Sm2Te4O11 (C2/c): theory against experiment

Volume
- measured: 14.91 Å³/atom (298 K, diffraction)
- calculated, r²SCAN: 15.09 Å³/atom